DFT results

Q: What does Ziman's formula (on r²SCAN's electron-phonon coupling, with PBEsol's spin-orbit correction) give for HfTi2P (Cmcm)?
A: The r2SCAN phonon-limited temperature coefficient of resistivity α at 300 K with any correction for spin-orbit coupling is 0.387 % per K.

Task: estimate the r2SCAN meta-GGA result for TiTaMo (I4mm, tetragonal).
Answer: net magnetic moment μ 0.00 Bohr magnetons per atom

Task: estimate the r2SCAN meta-GGA result for Zn(N3)2 (C2).
Answer: static relative permittivity 5.0

Task: estimate the r2SCAN meta-GGA result for ZrGeSb (P4/nmm).
Answer: bulk modulus K 105 GPa

Q: What does HSE06 hybrid DFT give for In4SbP3 (Amm2, orthorhombic) (temperature: 300)?
A: The HSE06 lattice thermal conductivity κ_lat in the c direction at 300 K from the phonon Boltzmann equation is 15.59 W/m·K.

In experiments on SmAsTe (Pnma), the volume is 25.89 Å³/atom (293 K, diffraction).
Task: estimate the r²SCAN+rVV10 result for SmAsTe (Pnma, orthorhombic).
Answer: cell volume per atom 26.1 Å³ per atom

Q: What does DFT (PBEsol) give for Ca5Si2Sb (I4/mcm)?
A: The D_calc is 2.91 g/cm3, the E_hull (compound itself excluded from the hull) is -30 meV/atom and the DOS at EF is 0.37 per eV per atom.

Q: What does r2SCAN meta-GGA give for VMn2B4 (Immm)?
A: The ΔHf is -0.63 eV per atom.

Q: What does r2SCAN meta-GGA give for Bi2CoFeO6 (R3)?
A: The calculated E_gap is 1.26 eV.

Q: What does r²SCAN with the coupling to phonons give for ZnSc6S4 (Cmcm)?
A: The r2SCAN electronic specific heat coefficient γ, including any spin-orbit correction is 21.00 mJ/(mol K²).

Experiment gives LiGdMo2O8 (scheelite, I41/a) a density of 5.25 g/cm³ (single crystal, X-ray).
Q: What does r²SCAN+U give for scheelite-type LiGdMo2O8 (I-4, tetragonal)?
A: The D_calc is 5.38 g/cm3 and the E_hull (compound itself excluded from the hull) is 5 meV/atom.

Q: What does a fit to the RPA's screening (on r²SCAN's bands) give for Ra5Ta4O15 (P-3m1, trigonal)?
A: The reciprocal screening length is 1.42 Å⁻¹.

Experiment gives BaV2O6 (C222) a formation enthalpy of -2.6279 eV/atom (298 K).
Q: What does r2SCAN meta-GGA give for BaV2O6 (C222)?
A: The ΔHf is -2.84 eV per atom.

Task: estimate the DD-RSH-CAM with spin-orbit coupling result for chalcopyrite MgSnAs2 (I-42d, tetragonal).
Answer: calculated difference between the lowest direct and fundamental band gaps (E_dir − Eg) in DD-RSH-CAM 0.00 eV

Task: estimate the r²SCAN+U result for CuTaO3 (C2/m, monoclinic).
Answer: modulus of elasticity in shear 31 GPa and elastic modulus 80 GPa

Q: What does r2SCAN meta-GGA give for a (001) slab of Ba8La (I4/mmm, tetragonal)?
A: The work function is 2.30 eV.